{"formula": "S", "sg": "Pm-3m", "xc": "SevenNet-l3i5 (machine-learned potential)", "C11 [GPa]": 67.01, "C12 [GPa]": 80.54, "C44 [GPa]": 10.80}
{"formula": "PtPb", "sg": "P63/mmc", "expt.": "formation enthalpy -69.39 kJ/mol (high-temperature direct synthesis calorimetry)", "xc": "GGA-PBE", "ΔEf [eV atom⁻¹]": -0.21}
{"formula": "Sb4AsPS4", "sg": "Cm", "case": "(010) face, slab thickness = 5.9 Å", "xc": "GGA-PBEsol", "computed smallest direct gap [eV]": 0.534}
{"formula": "SnHfPtSe6", "case": "sheet", "xc": "GGA-PBE", "ΔEf [eV atom⁻¹]": -0.67}
{"formula": "Sb2Se2Te", "sg": "R3m", "case": "sheet, 2 layers", "xc": "HSE06", "computed smallest direct gap [eV]": 0.594}
{"formula": "1T-hafnium disulfide", "sg": "P-3m1", "case": "two-dimensional (2D) nanosheet, 1-layer", "xc": "rev-vdW-DF2", "ΔEf [eV atom⁻¹]": -1.69}
{"formula": "alpha-zirconium monosilicide", "expt.": "volume 17.41 Å³/atom (diffraction)", "xc": "PET-MAD-S 1.6 (machine-learned potential)", "average volume per atom [Å³ per atom]": 17.7}
{"formula": "InCu3O2", "sg": "R-3m", "case": "(0001) face, slab thickness = 6.5 Å", "xc": "GGA-PBE", "IP [eV]": 4.72}
{"formula": "zinc-blende Si0.5Ge0.5", "case": "(110) face, 9.9-Å-thick slab passivated with hydrogen", "xc": "GGA-PBE", "IP [eV]": 4.53}
{"formula": "Na2Li4MnCl8", "sg": "I4/mmm", "xc": "MACE-MPA-0 (machine-learned potential)", "transverse sound velocity vt of the polycrystalline aggregate [km s⁻¹]": 2.442, "Debye temperature from elastic wave velocities [K]": 294.9}
{"formula": "CaH4CdO4", "case": "neutral H vacancy (site 2 of 2) in a sheet, 20-atom cell", "xc": "HSE06@PBE", "remark": "doubtful", "electron affinity χ [eV]": 3.37}
{"formula": "LiAgCl2", "sg": "P4/mmm", "xc": "GGA-PBEsol", "ΔEf [eV atom⁻¹]": -1.13}
{"formula": "chalcopyrite silver aluminum sulfide", "case": "neutral Ag-on-Al antisite (Ag(Al)), 32-atom supercell", "xc": "GGA-PBE", "avg. 1NN radial relaxation around the defect (+ outward, − inward) [Å]": 0.185, "largest displacement magnitude among host-lattice atoms [Å]": 0.195}
{"formula": "BeCd2SSe2", "sg": "Imm2", "case": "(010) surface, 12.3 Å film", "xc": "SCAN", "electron affinity χ [eV]": 3.97}
{"formula": "MgGeN2", "sg": "R-3m", "case": "(10-10) surface, 4.3 Å film", "xc": "PET-OMat-S (machine-learned potential)", "surface formation energy [J/m2]": 2.08}
{"formula": "hcp aluminum", "sg": "P63/mmc", "xc": "GGA-PBE", "density of electronic states g(E) within roughly 0.4 eV on either side of the Fermi level [states/eV per atom]": 0.408}
{"formula": "ScTaO4", "sg": "I-4m2", "xc": "MACE-MPA-0 (machine-learned potential)", "average volume per atom [Å³ per atom]": 13.5}
{"formula": "zirconia", "case": "(001) slab, thickness ~8 Å, S replacing the outermost O atoms", "xc": "HSE06", "electron affinity χ [eV]": 4.80}
{"formula": "δ-TiH2", "sg": "Fm-3m", "case": "Pb substituting for Ti, 1 in 8", "xc": "WC", "density of electronic states g(E) within roughly 0.4 eV on either side of the Fermi level [states/eV per atom]": 0.476}
{"formula": "La2Pt2BiSb", "sg": "P-4m2", "xc": "LDA", "average volume per atom [Å³ per atom]": 25.9}
{"formula": "CdSnSbBi", "sg": "R3m", "case": "(11-20) face, slab thickness = 7.0 Å", "xc": "GGA-PBEsol", "density of electronic states g(E) within roughly 0.2 eV on either side of the Fermi level [states/eV per atom]": 0.525}
{"formula": "RbKNiF6", "sg": "F-43m", "xc": "SevenNet-l3i5 (machine-learned potential)", "average volume per atom [Å³ per atom]": 16.6}
{"formula": "W3Au", "sg": "Fm-3m", "xc": "GGA-PBE", "remark": "doubtful: the cell and its end members may not have kept one structure", "enthalpy of mixing ΔH_mix with respect to pure Im-3m gold and Im-3m tungsten [meV atom⁻¹]": 544.9}
{"formula": "wurtzite zinc telluride", "case": "(10-10) face, slab thickness = 11.1 Å", "expt.": "ZnTe (cubic): ionisation energy 5.76 eV (298 K, photoelectric threshold)", "xc": "HSE06@PBE", "IP [eV]": 5.62}
{"formula": "ordered Ga0.5Al0.5N", "sg": "Cm", "case": "(010) face, slab thickness = 6.3 Å", "xc": "revPBE+D3", "remark": "doubtful: it includes the strain energy of another functional's geometry", "surface formation energy [J/m2]": 2.38}
{"formula": "HfZrN2", "sg": "P-6m2", "case": "neutral N vacancy, 36-atom cell", "xc": "r²SCAN", "density of electronic states g(E) within roughly 0.4 eV on either side of the Fermi level [states/eV per atom]": 0.266}
{"formula": "MgZnSe2", "sg": "R3m", "case": "(11-20) surface, 10.2 Å film", "xc": "HSE06", "electron affinity χ [eV]": 3.30}
{"formula": "Mg3SSe2", "sg": "P3m1", "case": "(11-20) face, slab thickness = 8.3 Å", "xc": "GGA-PBE", "surface formation energy [J/m2]": 0.46}
{"formula": "LiScCoH5", "sg": "P4/nmm", "xc": "TPSS", "computed largest spacing between adjacent energy levels near the Fermi level [eV]": 0.285, "computed energy gap between occupied and unoccupied states [eV]": 0.285}
{"formula": "6H-PbI2", "sg": "P3m1", "case": "sheet, 2 layers", "xc": "PBE+D3(BJ)", "cleavage energy Ecl [J/m2]": 0.20}
{"formula": "B20 NiSi", "sg": "P213", "case": "(001) surface, 8.9 Å film", "expt.": "NiSi (Pnma): work function 4.82 eV", "xc": "GGA-PBE", "work function φ [eV]": 4.82}
{"formula": "Ge2SiC3", "sg": "Cm", "case": "(010) surface, 9.6 Å film", "xc": "LDA", "computed bandgap energy [eV]": 0.17}